Computed values

Crystal	Symmetry	Case	Method	Remark	Result	lab value
ZrMoWO₈	Cc	-	B3PW91	-	onset of strong absorption (10 per μm) 5.125 eV; reflectance at 589 nm 13.60 %; refractive index at 589 nm 2.168; extinction coefficient at 589 nm 0.000; refractive index at 193 nm 2.694; extinction coefficient at 193 nm 1.195	-
mercuric telluride (HgTe)	F4̄3m	substitutional Sb on the Hg site (SbHg), 1/16 substitution	HSE	-	calculated widest gap near the Fermi level 0.489 eV; calculated gap between filled and empty levels 0.000 eV	undoped HgTe (F-43m): band gap 0 eV (a semimetal, at an unstated temperature)
MgLa₂TiO₆	C2/m	substitutional F on the O site (FO) (5-fold site), 1/18 substitution	r²SCAN	-	lattice constant a 9.617 Å; lattice constant b 5.584 Å; lattice constant c 5.618 Å; mean distance from the doped site to its 2 nearest neighbours 2.120 Å; change in volume per atom 1.167 %	-
Sr3Ti2AlO9	P-3m1	neutral Ti vacancy, 45-atom cell, from the pure elements	GGA-PBEsol	-	defect formation energy 15.98 eV	-
(112̄0) RbKZn₂P₂ surface	P3̄m1	film thickness 8.1 Å	r2SCAN+rVV10	-	electron affinity 2.07 eV	-
In₃Au₂SbP₄	Cm	-	MACE-MPA-0 (machine-learned potential)	-	energy of formation 0.09 eV/atom	-
Ba₂ZrTaO₆	Fm3̄m	-	LAK	-	density of states within about 0.4 eV of the Fermi level 0.203 states/eV per atom	-
Ti₃Te	Pm3̄n	neutral B interstitial defect (Bᵢ), 32-atom supercell, Ti-rich conditions	HSE	doubtful: it includes the strain energy of another functional's geometry	defect formation energy 1.39 eV	-
RaSrBr₄	R3̄m	neutral vacant Br site (VBr) (4-fold site), pure-element reservoirs, 24-atom supercell	r²SCAN	-	defect formation energy 4.42 eV	-
(1 0 0) Au₅Ag₂Cu surface	I4/mmm	film thickness 8.0 Å	r²SCAN	-	density of states within about 0.2 eV of the Fermi level 0.304 states/eV per atom	-
Tl₂CdSiTe₄	I4̄2m	-	HSE	-	lattice constant a 8.573 Å; lattice constant c 7.123 Å; density 6.723 g/cm³; mean distance to the nearest neighbour 2.827 Å; mean distance from Cd to its 4 nearest neighbours 2.864 Å	a = 8.412, c = 7.029 Å (powder, X-ray diffraction), density 7.075 g/cm³ (tetragonal, X-ray density)
h-gallium(II) telluride	-	substitutional P on the Ga site (PGa), 6.25% P-doped	r2SCAN+D3(BJ)	-	lattice constant a 4.060 Å; lattice constant c 17.07 Å; mean distance from the doped site to its 4 nearest neighbours 2.750 Å; change in volume per atom 0.220 %	-